Calculated properties

| Crystal | Case | lab value | Method | Volume per atom [Å³/atom] |
|---|---|---|---|---|
| CsCl-type MgAg | under an applied pressure of 10 GPa | MgAg (Pm-3m) at ambient pressure: volume = 16.85 Å³/atom (diffraction) | GGA-PBEsol | 16 |